First-principles data

DFT-PBEsol gives NiCoFe2 in P4/mmm, #123 (remark: without LO-TO splitting) a highest phonon wavenumber at q = 0 (without LO–TO splitting) of 261 cm⁻¹. DFT-PBEsol predicts that MgCdTe2 in P3m1 (-1.5% biaxial strain in the (0001) plane) (remark: without LO-TO splitting) has a highest phonon wavenumber at q = 0 (without LO–TO splitting) of 252 cm⁻¹. DFT (r2SCAN) predicts that Zn3HgSe2Te2 in Pmm2, #25 (+1.5% uniaxial strain along [100]) (remark: without LO-TO splitting) has a highest phonon wavenumber at q = 0 (without LO–TO splitting) of 207 cm⁻¹. MACE-MPA-0 (machine-learned potential) gives Sn2Au3Ag3 in P-6m2, #187 (remark: without LO-TO splitting) a highest phonon wavenumber at q = 0 (without LO–TO splitting) of 126 cm⁻¹. PET-OMat-S (machine-learned potential) gives AlHfB4 in Pmmm, #47 (remark: without LO-TO splitting) a highest phonon wavenumber at q = 0 (without LO–TO splitting) of 941 cm⁻¹. PBE+D3(BJ) gives In3GaTe2Se2 in P3m1 (remark: without LO-TO splitting) a highest phonon wavenumber at q = 0 (without LO–TO splitting) of 238 cm⁻¹. PET-MAD-S 1.6 (machine-learned potential) predicts that AgMo3S3 in P63/m, #176 (remark: without LO-TO splitting) has a highest phonon wavenumber at q = 0 (without LO–TO splitting) of 341 cm⁻¹. MACE-MPA-0 (machine-learned potential) gives PbSi2C2Sn in P3m1, #156 (remark: without LO-TO splitting) a highest phonon wavenumber at q = 0 (without LO–TO splitting) of 725 cm⁻¹. DFT-PBEsol predicts that In2TeS in Fmmm, #69 (remark: without LO-TO splitting) has a highest phonon wavenumber at q = 0 (without LO–TO splitting) of 299 cm⁻¹. MACE-MPA-0 (machine-learned potential) gives Au3RbS2 in C2/m, #12 (remark: without LO-TO splitting) a highest phonon wavenumber at q = 0 (without LO–TO splitting) of 353 cm⁻¹. DFT (LDA) gives GaInAsSb in Pmm2, #25 (on the lattice of InAlAsSb) (remark: without LO-TO splitting) a highest phonon wavenumber at q = 0 (without LO–TO splitting) of 230 cm⁻¹. PET-OMat-S (machine-learned potential) predicts that CeAg2As2 in P-3m1, #164 (remark: without LO-TO splitting) has a highest phonon wavenumber at q = 0 (without LO–TO splitting) of 171 cm⁻¹. SevenNet-0 (machine-learned potential) predicts that AlYS3 in Imma, #74 (remark: without LO-TO splitting) has a highest phonon wavenumber at q = 0 (without LO–TO splitting) of 390 cm⁻¹. DFT (LDA) predicts that InY2N3 in I4/mmm, #139 (remark: without LO-TO splitting) has a highest phonon wavenumber at q = 0 (without LO–TO splitting) of 579 cm⁻¹. DFT-PBEsol gives Al2AsSb in P3m1, #156 (remark: without LO-TO splitting) a highest phonon wavenumber at q = 0 (without LO–TO splitting) of 354 cm⁻¹. DFT-PBEsol predicts that Nb3TaN4 in Pmm2, #25 (+3% biaxial strain in the (001) plane) (remark: without LO-TO splitting) has a highest phonon wavenumber at q = 0 (without LO–TO splitting) of 573 cm⁻¹. SevenNet-0 (machine-learned potential) predicts that HfNbN2 in P-6m2 (remark: without LO-TO splitting) has a highest phonon wavenumber at q = 0 (without LO–TO splitting) of 604 cm⁻¹. PET-OMat-S (machine-learned potential) predicts that Os6GeAs in R-3m, #166 (remark: without LO-TO splitting) has a highest phonon wavenumber at q = 0 (without LO–TO splitting) of 269 cm⁻¹. PBE+D3(BJ) predicts that GaS in P-6m2, #187 (on the lattice of GaSe) (remark: without LO-TO splitting) has a highest phonon wavenumber at q = 0 (without LO–TO splitting) of 323 cm⁻¹. When unstrained GaS (hexagonal layered, P63/mmc) is measured, the highest zone-centre phonon is 360 cm⁻¹ (300 K, Raman spectroscopy). rigid-ion Morse (force field) gives Sc2GeSiO7 in Cm, #8 (remark: without LO-TO splitting) a highest phonon wavenumber at q = 0 (without LO–TO splitting) of 1041 cm⁻¹. SevenNet-0 (machine-learned potential) gives ZrAl2SrO6 in R32, #155 (remark: without LO-TO splitting) a highest phonon wavenumber at q = 0 (without LO–TO splitting) of 782 cm⁻¹. PET-OMat-S (machine-learned potential) predicts that Nb4AsP3 in C2, #5 (remark: without LO-TO splitting) has a highest phonon wavenumber at q = 0 (without LO–TO splitting) of 379 cm⁻¹. MACE-MPA-0 (machine-learned potential) gives NiCoRuSi6 in P3m1, #156 (remark: without LO-TO splitting) a highest phonon wavenumber at q = 0 (without LO–TO splitting) of 358 cm⁻¹. DFT (LDA) gives 2H-Ag (+0.5% uniaxial strain along [0001]) (remark: without LO-TO splitting) a highest phonon wavenumber at q = 0 (without LO–TO splitting) of 184 cm⁻¹.